{"compound": "Pd4TeSeS6", "space_group": "P1", "method": "PET-MAD-S 1.6 (machine-learned potential)", "cell volume per atom [Å³ per atom]": 21.5}
{"compound": "monoclinic ordered Ta₀.₅Nb₀.₅P", "space_group": "Pc", "system": "(010) surface, 14.1 Å film", "method": "PET-OMAD-S (machine-learned potential)", "E_surf [J m-2]": 2.43}
{"compound": "tetragonal LaRhGe₃", "space_group": "I4mm", "measured": "band gap = 0 eV (a metal, no gap)", "method": "optB88-vdW", "calculated bandgap energy [eV]": 0.00}
{"compound": "rhombohedral HfZrCN", "space_group": "R3m", "system": "neutral Zr vacancy (V_Zr), 28-atom cell, from the pure elements", "method": "PBEsol", "E_f [eV]": 5.74}
{"compound": "hexagonal Cu₆PtNi", "space_group": "P6̄m2", "method": "PBEsol", "ΔHf [eV atom⁻¹]": -0.03}
{"compound": "CoNi2Si6", "space_group": "P-3m1", "system": "neutral Si-on-Ni antisite, 36-atom cell, from the pure elements", "method": "PET-OMat-S (machine-learned potential)", "E_f [eV]": 3.31}
{"compound": "trigonal Ti₃CN₂", "space_group": "P3̄m1", "method": "MACE-MPA-0 (machine-learned potential)", "second-order elastic constant C44 [GPa]": 209.1, "isotropic Poisson ratio (VRH)": 0.213, "polycrystalline P-wave velocity [km s⁻¹]": 10.11, "polycrystalline transverse sound velocity [km s⁻¹]": 6.106, "Debye temperature from elastic constants [K]": 940.6}
{"compound": "monoclinic MoSSe", "space_group": "Cm", "system": "free-standing 2D crystal, 2 layers", "measured": "MoSSe (Janus 1H monolayer, P3m1): optical gap = 1.75 eV (monolayer, 77 K, photoluminescence)", "method": "HSE06@PBE", "calculated bandgap energy [eV]": 1.65}
{"compound": "triclinic Li₄Sc₂BiSbS₈", "space_group": "P1̄", "method": "PBEsol", "ΔHf [eV atom⁻¹]": -1.27}
{"compound": "trigonal NaBaBi", "space_group": "P31m", "system": "neutral native Na interstitial (Naᵢ), 27-atom cell", "method": "HSEsol", "largest local spin magnetic moment μ_spin [μ_B]": 0.013}
{"compound": "trigonal Ga₅AlP₆", "space_group": "P3m1", "system": "In atom occupying a Ga lattice site (In_Ga) (site 3 of 5), 1 in 15", "method": "HSE06@PBE", "calculated largest energy gap near the Fermi level [eV]": 2.169, "calculated energy gap between occupied and unoccupied states [eV]": 2.169}
{"compound": "orthorhombic C", "space_group": "Fmmm", "system": "free-standing 2D crystal, 2 layers", "method": "r2SCAN+rVV10", "cleaving energy [J m-2]": 0.39}